First-principles data

PBE+D3(BJ) predicts that monoclinic AlAs6In5 [Cm] (uniaxial strain ∥ [010]: -1%) has a volume of 27.6 Å³ per atom.
r2SCAN predicts that cubic AlAuMg [F-43m] (in the LuAuAl lattice) (remark: without LO-TO splitting) has a top optical phonon of 204 cm⁻¹.
r2SCAN gives trigonal MgSiN2 (magnesium silicon nitride) [P3m1] (remark: doubtful: it includes the strain energy of another functional's geometry) an energy of formation of -0.96 eV per atom.
Tersoff (force field) predicts that wurtzite zinc oxide [P6_3mc] (biaxial ε∥ = +3%, (0001) plane) has a volume of 12.2 Å³ per atom. When unstrained ZnO (P63mc) is measured, the volume is 11.90 Å³/atom (298 K, diffraction).
PET-OMat-S (machine-learned potential) gives monoclinic WO3 [P21/c] (-1.6% biaxial strain in the (001) plane) (remark: doubtful) a volume of 13.9 Å³ per atom. In experiments on unstrained WO3 (P21/c), the volume is 13.22 Å³/atom (diffraction).
PBE predicts that tetragonal HfS2Sb2Sr [P4mm] has a volume of 24.7 Å³ per atom.
PBEsol gives rhombohedral O3ScTi [R-3c] (in the ScYO3 lattice) a mean distance to the nearest neighbour of 2.095 Å and a mean distance from the Ti site to its 6 nearest neighbours of 2.195 Å.
SevenNet-0 (machine-learned potential) predicts that trigonal LaLuO3 (lanthanum lutetium oxide) [P3m1] (biaxial ε∥ = -1.6%, (0001) plane) has a lowest optical phonon at the zone centre (negative if imaginary) of 89.84 cm⁻¹.
LDA predicts that Pb2Si2Se3Te3 [Cm] has a volume of 26.4 Å³ per atom.
PBE gives orthorhombic O4TiW [Cmmm] a density of 7.412 g/cm³, a mean distance to the nearest neighbour of 1.989 Å, a lattice constant a of 6.676 Å, a lattice constant b of 6.917 Å, a lattice constant c of 2.869 Å and a mean distance from the W site to its 6 nearest neighbours of 2.010 Å.
PBEsol gives AlB2-type NbB2 [P6/mmm] a volume of 9.1 Å³ per atom.
PBE gives Al3B4N6P [Imm2] (+3% biaxial strain in the (100) plane) a longest distance from B to its first shell of neighbours of 1.742 Å and a strain normal to the (100) plane of -1.175 %.
PBEsol gives K2PdC2 [P-3m1] (on the lattice of Rb2PdC2) (remark: without LO-TO splitting) a top optical phonon of 1806 cm⁻¹. Experiment gives unstrained K2PdC2 (P-3m1) a highest zone-centre phonon of 1850 cm⁻¹ (powder, Raman).
revPBE+D3(BJ) predicts that an isolated sheet of ZnCl2 (zinc chloride) (in-plane εxx = εyy = -1%) has an ionization potential of 7.65 eV.
PBE predicts that rhombohedral Al3Co4Si [R3] (biaxial ε∥ = +0.8%, (0001) plane) has a volume of 12.0 Å³ per atom.
RPBE gives orthorhombic Al5CoNi2Ru [Pmm2] (at 16 gigapascals) a density of states within about 0.2 eV of the Fermi level of 0.780 states/eV per atom and a spin polarisation near the Fermi level of -14.88 %.
PBE gives an isolated sheet of S3SeW2 (+4% uniaxial strain along the shortest lattice vector, other dimensions fixed) an energy relative to the unstrained cell of 18.19 meV/atom and a uniaxial stress, positive in tension of 4.762 N/m.
PBE gives PtAs2 [Pa-3] a volume of 18.5 Å³ per atom. Experiment gives it a volume of 17.71 Å³/atom (diffraction).
PW91 predicts that an isolated sheet of GaTe (gallium telluride) has a lowest optical phonon at the zone centre (negative if imaginary) of 43.57 cm⁻¹.
rVV10 gives tetragonal CuO2Sn [P4mm] a calculated band gap of 0.00 eV.
PBEsol gives rhombohedral Li3O8PdRu3 [R-3m] (in the Li3Fe3PdO8 lattice) a calculated band gap of 0.00 eV.
CHGNet 0.3.0 (machine-learned potential) predicts that spinel sodium tungstate (uniaxial strain ∥ [111]: -1.5%) has an energy relative to the unstrained cell of 0.502 meV/atom and a uniaxial stress, positive in tension of -0.721 GPa.
PET-OMat-S+D3(BJ) (machine-learned potential) gives ε-vanadyl phosphate [Cc] a volume of 11.9 Å³ per atom. Experiment gives VPO5 (Pnma) a volume of 11.87 Å³/atom (diffraction).
rSCAN predicts that hexagonal Sc2O2S (scandium oxysulfide) [P6_3/mmc] (+1.5% axial strain along [1-100] at fixed cross-section) has a mean electron mass of 0.80 electron masses.